Computed values

compound & space group & case & method & remark & result & experimental value \\
\hline
AsBiIn2 & - & Se on the As site (Se_As) in a sheet, 25% Se doping & PBEsol+SOC & doubtful & work function 3.99 eV & - \\
AuCu3-type In3Sc(111) slab & #221 & film 7.7 angstroms in thickness & WC & - & work function 3.86 eV & - \\
SbScSe2Te & #160 & nanosheet, 1L & PBE+D3(BJ) & doubtful & electron affinity 3.80 eV & - \\
CuF4Na2(010) slab & #14 & film 4.6 angstroms in thickness & PBE+D4 & - & largest spin moment on one atom 0.763 μB & - \\
Sb2TiZn & #160 & nanosheet, 4L & optB88-vdW & doubtful & ionization potential 4.55 eV & - \\
SnPtS4 & C2/m & sheet, 2 layers & r²SCAN+D3(BJ) & - & mean electron effective mass 0.50 electron masses & - \\
NOTiZr & #160 & - & rSCAN & doubtful: it includes the strain energy of another functional's geometry & formation energy -2.33 eV per atom & - \\
ClCsI5RbSn & #44 & - & MACE-MPA-0 (machine-learned potential) & - & formation energy -1.15 eV per atom & - \\
wurtzite AlN(10-10) slab & #186 & film 8.0 angstroms in thickness & MEAM (force field) & - & surface energy 1.61 J/m² & - \\
Br4Zr & #13 & - & r²SCAN & - & calculated band gap 3.11 eV & - \\
α-cristobalite O2Si(100) slab & #92 & film 7.6 angstroms in thickness & Vashishta (force field) & - & surface energy 0.71 J/m² & O2Si (phase not stated): mean surface energy = 0.307 J/m² (silica) \\
Al2MnNi3 & #123 & Ga on the Ni site (Ga_Ni) (next to 8 Al), 1 in every 12 substituted & GGA-PBEsol & - & substitution energy 1.70 eV & - \\
Si2GeSn & P3m1 & neutral Si-on-Sn antisite, 36-atom cell & PBE0 & - & calculated widest gap near the Fermi level 1.283 eV; calculated gap between filled and empty levels 1.283 eV & - \\
O4SiSn(100) slab & #113 & film 4.4 angstroms in thickness & HSE06@PBE & - & ionization potential 9.30 eV & - \\
MoGeSi & I4mm & (110) surface, 4.6 Å film & GGA-PBE & doubtful: it includes the strain energy of another functional's geometry & surface energy 1.81 J/m² & - \\
MoS4W & #8 & - & MACE-MPA-0+D3(BJ) (machine-learned potential) & - & volume 17.6 Å³ per atom & - \\
4H-CSi & - & - & GGA-PBE & - & calculated band gap 2.21 eV & band gap = 3.26 eV (4H, 300 K) \\
MnAu2 & I4/mmm & (110) surface, 4.7 Å film & GGA-PBEsol & - & density of states within about 0.2 eV of the Fermi level 0.566 states/eV per atom; spin polarisation near the Fermi level -34.60 %; largest spin moment on one atom 3.925 μB & - \\
α-quartz GeO2(0001) slab & #152 & film 9.6 angstroms in thickness & PBE0@PBE & - & ionization potential 10.05 eV & - \\
KBiS2 & R-3m & (11-20) surface, 8.3 Å film & GGA-PBE & - & electron affinity 2.42 eV & - \\
monoclinic O2Zr(010) slab & - & film 10.4 angstroms in thickness & HSE06@PBE & - & calculated band gap 3.41 eV & bulk O2Zr (P21/c): band gap = 5.5 eV \\
NbS3SeW & #8 & - & DFT-LDA & doubtful: it includes the strain energy of another functional's geometry & formation energy -1.10 eV per atom & - \\
GaTi2 & #194 & In on the Ga site (In_Ga), 1 in every 12 substituted & r²SCAN & - & substitution energy 1.00 eV & - \\
Pt2Se3Te & P3m1 & sheet, 1 layer & DFT-LDA & doubtful: the gap is so narrow that the bands may be crossed or inverted & calculated smallest direct gap 0.642 eV & - \\
Al4AsGa4P7 & #156 & neutral Al monovacancy (V_Al) (site 2 of 4), vs. pure elements, 48 atoms/cell & DFT-LDA & doubtful: it includes the strain energy of another functional's geometry & formation energy 5.12 eV & - \\
CGePb2(11-20) slab & #160 & film 9.9 angstroms in thickness & DFT-LDA & - & work function 4.07 eV & - \\
Cd2SeTe & #156 & Bi on the Te site (Bi_Te), 1 in every 9 substituted & GGA-PBE & - & substitution energy 1.83 eV & - \\
CoFe & #221 & - & revPBE & - & largest spin moment on one atom 2.651 μB & ordered moment = 2.9 μB (for Fe, ordered alloy, neutron diffraction and magnetometer) \\
CRe2(10-10) slab & #194 & film 9.9 angstroms in thickness & PBEsol+SOC & - & density of states within about 0.2 eV of the Fermi level 0.505 states/eV per atom & - \\
hcp Ag(0001) slab & - & film 9.5 angstroms in thickness & DFT-LDA & - & surface energy 1.14 J/m² & Ag (Fm-3m): mean surface energy = 1.1 J/m² (at the melting point) \\
ZrTi3Cr2N6 & P2/m & - & MACE-MPA-0 (machine-learned potential) & - & shear modulus (Hill average) 109.6 GPa; Young's modulus (Hill average) 283.6 GPa; Poisson's ratio (Hill average) 0.293 & - \\
OsZr(110) slab & #221 & film 13.9 angstroms in thickness & GGA-PBE & - & surface energy 2.33 J/m² & - \\